Formula & Symmetry & System & Functional & Remark & Result & experiment \\
\hline
copper metasilicate (CuSiO3) & Pmma & Bi on the Si site, 1 out of 6 & DFT-HSE06 & not the ground state; doubtful & calculated widest gap near the Fermi level 1.479 eV & undoped CuSiO3 (dehydrated dioptase, R-3): band gap 3.52 eV (powder, 300 K, UV-VIS reflectance) \\
NTaW & P31m & (10-10) slab, 18.0 Å thick film & optB88-vdW & - & work function 4.5 eV & - \\
TiPd2In & Fm-3m & (110) surface, 4.5 Å film & optB88-vdW & - & density of states within about 0.2 eV of the Fermi level 1.123 states/eV per atom & - \\
AsCdGeP & Cc & Si on the P site, 1 out of 8 & DFT-HSE06 & - & calculated widest gap near the Fermi level 0.758 eV; calculated gap between filled and empty levels 0.000 eV & - \\
CuFSeSr & P4/nmm & - & GW (G₀W₀@PBEsol) & - & calculated band gap 2.1 eV & CuFSeSr (P4/nmm): optical gap 2.8 eV (at an unstated temperature, by optical transmission, on a film) \\
Nb5Au & Cmmm & (100) surface, 4.6 Å film & DFT-r2SCAN & - & mean distance to the nearest neighbour 2.774 Å; distance between the film's outermost nuclei 3.639 Å; shortest distance between two atoms 2.754 Å & - \\
Ba3Mg2Cu2Sb4 & P-3m1 & neutral Cu vacancy, 44-atom cell & r2SCAN+D3(BJ) & doubtful: the moment doesn't fit the electron count, so bands are partly filled on this k-mesh & calculated widest gap near the Fermi level 0.318 eV; calculated gap between filled and empty levels 0.000 eV & - \\
platinum disulfide (PtS2) & Pbca & atomically thin sheet, layer count 3 & SCAN+rVV10 & - & electron affinity 3.8 eV & - \\
FeNi2 & P-62m & (10-10) slab, 17.6 Å thick film & DFT-HSE06 & doubtful: the cells may be in different spin or electronic states, so their differences needn't come from the stated change & net magnetic moment 1.5 μB/atom & - \\
BeZnTe2 & P3m1 & (11-20) surface, 10.3 Å film & DFT-HSE06 & - & ionization energy 5.7 eV & - \\
Ta2MoFe & Fm-3m & (110) surface, 8.8 Å film & DFT-r2SCAN & - & density of states within about 0.2 eV of the Fermi level 0.788 states/eV per atom & - \\
AsSb3P2 & Cm & - & r2SCAN+D3(BJ) & - & volume 27 Å³/atom & - \\
ordered W0.1Mo0.9 & P4/mmm & (1 1 0) slab, 6.6 Å thick film & DFT-HSE06 & - & work function 4.8 eV & - \\
AgCuZn2 & R-3m & (11-20) surface, 4.1 Å film & SOGGA & doubtful & density of states within about 0.2 eV of the Fermi level 0.393 states/eV per atom & - \\
Ca2MgRh3 & P63/mmc & - & BLYP & - & density of states within about 0.4 eV of the Fermi level 0.841 states/eV per atom & - \\
Br2IZr & Cmcm & Se on the Br site, 1 out of 16 & r2SCAN-L & - & density of states within about 0.4 eV of the Fermi level 0.232 states/eV per atom & - \\
ordered CdS0.5Te0.5 & R3m & (11-20) slab, 8.7 Å thick film & DFT-r2SCAN & - & surface energy 0.3 J/m2 & - \\
SrFe2PAs & I4mm & Sn substituting for As, 1 in 5 & WC & doubtful: it includes the strain energy of another functional's geometry & substitution energy 1.7 eV & - \\
Ir7Co & Fm-3m & Ni substituting for Co, 1 in 4 & DFT-r2SCAN & - & density of states within about 0.4 eV of the Fermi level 0.868 states/eV per atom; spin polarisation near the Fermi level -6.44 %; net spin moment of the cell 12.8 μB; largest spin moment on one atom 2.265 μB & - \\
FeRu2Sc3Si3 & Amm2 & - & DFT-r2SCAN & - & reflectance at 589 nm 47.87 %; refractive index at 589 nm 3.847; extinction coefficient at 589 nm 2.454; refractive index at 193 nm 1.832; extinction coefficient at 193 nm 2.080 & - \\
Sc6RuCo & I4/mmm & (100) surface, 11.1 Å film & DFT-PBEsol & - & calculated band gap 0.0 eV & - \\
Mg2Si & Pnma & Cd substituting for Mg (13-fold site), 1 in 32 & DFT (LDA) & doubtful: it includes the strain energy of another functional's geometry & substitution energy 0.4 eV & - \\
Cu9GeZn2 & P4/mmm & neutral Ge on the Cu site (site 3 of 4), 48-atom supercell, elemental reference states & DFT-r2SCAN & - & formation energy 0.5 eV & - \\
Pt2Ni3 & I4/mmm & (101) surface, 7.9 Å film & PBEsol+DMFT & - & largest lasting moment of a d shell in the paramagnet 0.750 μB; largest instantaneous moment of a d shell 1.057 μB; mass enhancement of the quasiparticles 2.263 & - \\